DFT results

Nb3C (P-31m); r²SCAN; mean atomic volume: 15.5 Å³/atom
Ba3Sm4O9 (R3); r²SCANh; calculated density: 6.63 g/cm3
ZnSnSe2 (Pmn21); r²SCAN+rVV10; mean atomic volume: 25.1 Å³/atom
TiSbO2(CO3) (P21/m); r²SCAN+U+rVV10; net magnetic moment μ: 0.00 μB/atom
MoAs2 (Cmce); the learned potential PET-MAD, at its own relaxed structure and not DFT's; MLIP-relaxed volume: 17.60 Å³/atom; formation energy from a machine learning potential at its own optimized geometries: -0.106 eV/atom; formation energy with respect to competing phases, with relaxations and energies from the same ML interatomic potential: 192 meV/atom; vs measured: MoAs2 (C2): volume = 16.77 Å³/atom (diffraction)
FeSb3O6 (R3c); r²SCAN+U+rVV10; maximum local moment m_max: 4.00 μB; magnetization: 0.00 T; energetic preference for ferromagnetism over the lowest-lying alternative ordering: -9 meV per magnetic atom
Ta2PtSn3 (Cmmm); r²SCAN; mean atomic volume: 22.8 Å³/atom
YNiTiS5 (P3); r²SCAN+rVV10; ΔH_f: -1.40 eV/atom
Pt2IrO6 (C2/m); r²SCAN; ΔH_f: -0.69 eV/atom
VMnRu2 (Fm-3m); r²SCAN; calculated density: 9.53 g/cm3; decomposition energy (negative if stable): -6 meV/atom; cohesion energy: 5.41 eV/atom; N(E_F): 0.62 per eV per atom
SiP2O7 (P21); r²SCAN; calculated density: 3.03 g/cm3; decomposition energy (negative if stable): 13 meV/atom; cohesion energy: 5.63 eV/atom; vs measured: SiP2O7 (AIII, monoclinic, P21/c): density = 3.046 g/cm³ (single crystal, X-ray density, X-ray diffraction)
Sc2SiTe5 (P21/c), no spin; r²SCAN+rVV10; calculated density: 5.01 g/cm3; cohesion energy: 4.09 eV/atom
FeMoO4 (Cmmm); r²SCAN+U; mean atomic volume: 10.8 Å³/atom
Bi3O4 (C2/c); r²SCAN+rVV10; calculated density: 9.06 g/cm3; decomposition energy (negative if stable): 47 meV/atom; cohesion energy: 3.95 eV/atom
Lu3Ni3Bi4 (I-43d); r²SCAN; shear modulus: 24 GPa; Young's modulus: 65 GPa
YVSi (P4/nmm); r²SCAN; maximum local moment m_max: 0.21 μB; magnetization: 0.12 T; Fermi-level spin polarization magnitude: 35 %; energetic preference for ferromagnetism over the lowest-lying alternative ordering: 7 meV per magnetic atom
Zr2TiBi (I4/mcm); r²SCAN; B_0: 93 GPa
Re4FeAlB2 (P-6m2), (0001) surface; r²SCAN; surface energy per unit area: 2.30 J m⁻²
Mg3MoN4 (P-1), (121) surface; PBEsol; surface energy per unit area: 1.03 J m⁻²
MnRu3Si4 (P21); r²SCAN (remark: the magnetic order is undecided); net magnetic moment μ: 0.37 μB/atom
Mg2TaO4 (Cm); r²SCAN; ΔH_f: -2.91 eV/atom
Ge7O23H18 (R3); HSE06+D3; mean atomic volume: 9.8 Å³/atom
Y3CuTe5 (Cmcm), (130)-oriented surface; r²SCAN; E_vac − E_VBM: 5.02 eV
MgPdTe (F-43m), (210) surface; r²SCAN+rVV10; surface energy per unit area: 0.88 J m⁻²
rutile MnF2 (P42/mnm); r²SCAN+U; shear modulus: 30 GPa; Young's modulus: 80 GPa; vs measured: shear modulus = 30.8 GPa (rutile, 298 K, Hill average from single-crystal elastic constants, ultrasonic pulse)
Sc3Co3InGe2 (P-62m); r²SCAN (remark: the magnetic order is undecided); net magnetic moment μ: 0.00 μB/atom
V2O5 (P21/m); r²SCAN+U+rVV10; B_0: 39 GPa; vs measured: V2O5 (Pmmn): bulk modulus = 50 GPa
Mn2InCrS6 (C2/c); r²SCAN+rVV10 (remark: the magnetic order is undecided); maximum local moment m_max: 4.01 μB; magnetization: 0.65 T; Fermi-level spin polarization magnitude: 100 %; energetic preference for ferromagnetism over the lowest-lying alternative ordering: 1.4 meV per magnetic atom
Ag2ZnIn (Cmcm); r²SCAN+rVV10; mean atomic volume: 17.4 Å³/atom
Ba2PtSiO6 (Pnma); r²SCAN; ΔH_f: -2.44 eV/atom
Re2TcO6 (P-31m); r²SCAN; mean atomic volume: 10.6 Å³/atom
CuSc2TaN4 (Fmm2); r²SCAN; net magnetic moment μ: 0.00 μB/atom